Computed values

Compound	Space group	System	Theory	Remark	Result	measured
tetragonal sodium vanadium sulfide NaVS₂	I4̄2d	-	r2SCAN	-	net magnetic moment 0.50 μB/atom	-
BiSbCl8	Pnma	-	r2SCAN	-	net magnetic moment 0.00 μB/atom	-
tetragonal Ag₂GeHgTe₄	I4̄	-	r2SCAN+rVV10	-	formation energy -0.09 eV/atom	-
rhombohedral bismuth antimonide Bi₂Sb	R3̄m	-	r2SCAN+rVV10	-	density 8.57 g/cm³; energy above competing phases 37 meV/atom; cohesive energy 2.60 eV/atom; states at Fermi level 0.13 per eV per atom	density = 8.886 g/cm³ (287.15 K, specific gravity of Bi-Sb alloy)
LaYGa2O6	I41/a	-	r2SCAN	-	formation energy -2.98 eV/atom	-
monoclinic hafnium tin tungsten selenide HfSnWSe₆	P2	-	r2SCAN+rVV10	-	density 6.61 g/cm³; energy above competing phases 63 meV/atom; cohesive energy 4.67 eV/atom; states at Fermi level 0.07 per eV per atom	-
AgF2	I212121	-	r2SCAN	-	formation energy -1.25 eV/atom	AgF2 (α, Pbca): formation enthalpy = -365 kJ/mol
CoGaGeO5	Cc	-	r2SCAN+U	-	net magnetic moment 0.00 μB/atom	-
monoclinic copper manganese oxide CuMn₂O₃	Cm	-	r2SCAN+U	-	density 5.01 g/cm³; energy above competing phases 74 meV/atom	-
tetragonal barium cobalt nitride Ba₂CoN	I4/mcm	-	PBEsol	-	bulk modulus 51 GPa	-
trigonal O₈Ra₃Si₂Sr	P3̄m1	-	HSE06	-	calculated band gap 5.59 eV	-
monoclinic F₇MoSe	P2₁/c	-	r2SCAN+U+rVV10	-	net magnetic moment 0.00 μB/atom	-
monoclinic BaNS₄V₃	P2₁	-	HSE06	the magnetic order is undecided	net magnetic moment 0.00 μB/atom	-
triclinic Ge₂NiO₅	P1̄	-	r2SCAN+U	-	formation energy -1.72 eV/atom	-
Mn2TiAl	Fm-3m	double counting: fixed, bands: pbesol, kelvin: 600	PBEsol+DMFT at 600 K with a fixed double counting, paramagnetic	-	paramagnet's gap by DMFT 0.0 eV; mass enhancement by DMFT 3.19; electronic heat capacity coefficient γ by DMFT, per formula unit 53.7 mJ/(mol K²); lasting local moment by DMFT 1.62 μB; instantaneous local moment by DMFT 2.48 μB	-
hexagonal thorium nitride ThN	P6̄m2	-	r2SCAN	-	volume 17.4 Å³/atom	ThN (Fm-3m): volume = 17.01 Å³/atom (diffraction)
PrY2H6	Immm	-	r2SCANh	4f levels left out	calculated band gap 0.00 eV	-
Ca3RuO5	Pbcm	-	r2SCAN	-	formation energy -2.44 eV/atom	-
CrTeI	Pmmn	-	r2SCAN+rVV10	-	bulk modulus 25 GPa	-
hexagonal HgSn₂ intermetallic	P6/mmm	nonmagnetic calculation	r2SCAN	-	volume 26.9 Å³/atom	-
tetragonal GeS₄Si	I4̄	-	r2SCAN	-	density 2.72 g/cm³; energy above competing phases 9 meV/atom; cohesive energy 3.97 eV/atom	-
MgBeTe2	Pna21	-	r2SCAN	-	net magnetic moment 0.00 μB/atom	-
monoclinic copper indium oxide Cu₃In₂O₆	C2/m	-	HSE06	-	calculated band gap 2.74 eV	-
tetragonal CGe₂	P4₂/ncm	-	r2SCAN	-	density 5.49 g/cm³; energy above competing phases 399 meV/atom; cohesive energy 4.73 eV/atom	-